Computed values

formula & space group & system & observed & functional & remark & result \\
\hline
SnGe7Si4 & P1 & (001)-plane biaxial strain: -0.8% & - & GGA-PBEsol & - & volume per atom 22 Å³/atom \\
CaMnCr4Se8 & F-43m & -0.5% strain applied along the [111] axis & - & HSE & without LO-TO splitting & highest optical phonon frequency at Γ 291 cm⁻¹ \\
ZnSc2GeN4 & I-4 & - & - & WC & - & computed Eg (direct) 2.877 eV \\
Cd6MgTe7 & R3m & - & - & PET-OMat-S (machine-learned potential) & - & bulk modulus B0 35 GPa \\
Rb2VF4 & I4/mmm & - & - & LC-ωPBE & - & volume per atom 18 Å³/atom \\
HfZrTi2N4 & Pmm2 & - & - & GGA-PBEsol & - & softest optical mode frequency at q = 0 (negative if unstable) 151.3 cm⁻¹; λep 0.324; electron mean free path λ (300 K) 9.602 nm \\
HfFeIrZn & F-43m & in the TiFeIrZn lattice & - & GGA-PBEsol & - & density of states within about 0.2 eV of the Fermi energy 1.012 states/eV per atom; Fermi velocity averaged over the Fermi surface 2.450 10⁵ m/s; spin polarization near the Fermi level -57.92 %; largest on-site spin moment 0.620 μB \\
CaGe4O9 & C2 & - & - & BLYP+D3(BJ) & - & formation energy from the elements -2.0 eV/atom \\
Ga2Ge2TeS & P2/m & - & - & r2SCAN+rVV10 & - & volume per atom 25 Å³/atom \\
Co2Al2GaSi & Imma & - & - & GAM & - & computed bandgap 0.0 eV \\
hcp Ir & P63/mmc & - & Ir (Fm-3m): density = 22.4 g/cm³ (from specific gravity) & r²SCAN & - & lattice constant a 2.735 Å; c-axis length 4.432 Å; density 22.24 g cm⁻³; average distance from each atom to its closest neighbor 2.721 Å; average distance d_avg from Ir to the 12 nearest atoms 2.728 Å \\
MgZn3Si2S8 & R-3m & - & - & HSE & doubtful: it includes the strain energy of another functional's geometry & ΔH_mix relative to Mg2SiS4 (Fd-3m) and Zn2SiS4 (Fd-3m) 1.301 meV atom⁻¹ \\
Cs2P2SO5 & Imm2 & +1% biaxial strain in the (001) plane & - & PET-OMat-S (machine-learned potential) & - & elastic strain energy 0.476 meV atom⁻¹; average of the two in-plane principal stresses (tension taken as positive) 0.278 GPa \\
NiIn2 & Fm-3m & - & - & LDA & - & volume per atom 19 Å³/atom \\
In3Ga2P4Sb & Cm & - & - & MACE-MPA-0 (machine-learned potential) & without LO-TO splitting & highest optical phonon frequency at Γ 335 cm⁻¹ \\
MgTi2Au3 & P4/mmm & - & - & PBEsol+DMFT & - & computed bandgap 0.0 eV \\
SrCaZr2N4 & P4mm & - & - & r²SCAN & without LO-TO splitting & highest optical phonon frequency at Γ 748 cm⁻¹ \\
Ti2N & P-3m1 & - & - & LDA & without LO-TO splitting & highest optical phonon frequency at Γ 609 cm⁻¹ \\
Ca2Au3 & P-3m1 & in the Ca2Cu3 lattice & - & HISS & - & density of states within about 0.2 eV of the Fermi energy 0.279 states/eV per atom \\
SiO2 & I-4 & - & SiO2 (P42/mnm): optical gap = 8.75 eV (single crystal, 290 K, optical absorption threshold) & vdW-DF3-opt1 & - & computed Eg (direct) 5.549 eV \\
W4Se5STe2 & P1 & - & - & r2SCAN+D3(BJ) & without LO-TO splitting & highest optical phonon frequency at Γ 374 cm⁻¹ \\
Sr3STe2 & P-3m1 & - & - & mTASK & - & conduction-band effective mass 0.38 m_0 \\
LuAg2In & Fm-3m & - & - & GGA-PBEsol & - & density of states within about 0.2 eV of the Fermi energy 0.343 states/eV per atom; Fermi velocity averaged over the Fermi surface 7.691 10⁵ m/s; direction-averaged Drude plasma frequency 5.173 eV; direction-averaged resistivity scaling figure of merit (ρ0λ) 14.80 10⁻¹⁶ Ω m² \\
BeZnS2 & R3m & - & - & r²SCAN & - & computed Eg (direct) 3.880 eV \\
CuSiO3 & Pmma & +1.5% uniaxial strain along [010] & - & PBEsol+DMFT & not the ground state & largest local d moment surviving at long times in the paramagnet 0.859 μB; max. d-shell μ_inst 0.938 μB \\
Nb10MnRe & I4/mmm & - & - & HSE03 & - & volume per atom 17 Å³/atom \\
La2CuAl7 & P4mm & - & - & HISS & doubtful: the average over energy may be far from the value at the Fermi level itself, and can even change the other way & density of states within about 0.2 eV of the Fermi energy 0.294 states/eV per atom \\
Ga4BAs3Sb2 & R3m & - & - & GGA-PBEsol & without LO-TO splitting & highest optical phonon frequency at Γ 593 cm⁻¹ \\
NaCd2InSe3S & Cm & - & - & MACE-MPA-0+D3(BJ) (machine-learned potential) & - & softest optical mode frequency at q = 0 (negative if unstable) 41.48 cm⁻¹ \\
CdTlPSe & R3m & - & - & GGA-PBEsol & - & formation energy from the elements -0.2 eV/atom \\
SrCaAuAs & F-43m & - & - & HSE & - & computed bandgap 0.7 eV \\
vulcanite CuTe & Pmmn & (001)-plane biaxial strain: +4.5% & CuTe (Pmmn): a = 3.149, b = 4.086, c = 6.946 Å (on the paper's own axes); unstrained CuTe (orthorhombic, Pmmn): density = 7.09 g/cm³ (298 K) & r2SCAN+D3(BJ) & - & lattice constant a 3.349 Å; b-axis length 4.153 Å; c-axis length 6.663 Å; density 6.850 g cm⁻³; average distance from each atom to its closest neighbor 2.610 Å; minimum first-shell coordination distance d_min of Te 2.610 Å \\